CaZnGe in P63/mmc by PBEsol → volume 21.0 Å³ per atom
spinel MnCr2S4 in Fd-3m by r2SCAN → bulk modulus 88 GPa
Ca2 Co2 Re2 Si4 Y1 in I-4m2 by a learned potential, on slabs that it relaxed and DFT didn't → mean surface energy of the equilibrium shape, from slabs that a learned potential relaxed and DFT didn't 1.14 J/m², share of the equilibrium shape on its main form of face, from slabs that a learned potential relaxed and DFT didn't 58 %, flatness of the equilibrium shape, from slabs that a learned potential relaxed and DFT didn't 3, elongation of the equilibrium shape, from slabs that a learned potential relaxed and DFT didn't 1, sphericity of the equilibrium shape, from slabs that a learned potential relaxed and DFT didn't 0.77
indium monotelluride in R-3m by r2SCAN+rVV10 → bulk modulus 23 GPa [experiment: InTe (I4/mcm): bulk modulus 28.7 GPa (high-pressure diffraction)]
Ag1 F6 V1 in C2/m by DD-r2SCANH with spin-orbit coupling → excess of the least direct gap over the band gap by DD-r2SCANH 0.00 eV
arsenic dioxide in Pna21 by HSE06 → calculated band gap 3.56 eV
Ga3 N4 Tc1 (110) surface in Pmn21 by r2SCAN → surface energy 1.26 J/m²
B1 Nb11 Si11 Ta1 (101) surface in P1 by r2SCAN → surface energy 1.61 J/m²
C2 Hf1 I1 Sc2 in P63/mmc by r2SCAN → density 7.05 g/cm³, energy above competing phases 39 meV/atom, cohesive energy 6.09 eV/atom, states at Fermi level 0.25 per eV per atom
Hf(CN2)2 in Pbcn by HSE06 → calculated least direct gap 3.85 eV, calculated band gap with spin-orbit coupling 3.86 eV
In1 Li1 Mg1 Te3 in P1 by HSEsol → calculated least direct gap 2.39 eV, calculated band gap with spin-orbit coupling 2.05 eV, density 4.50 g/cm³, energy above competing phases 20 meV/atom
Cd2Al4Cr3Te12 in C2/m by r2SCAN+rVV10 (remark: the magnetic order is undecided) → net moment 0.48 μB per atom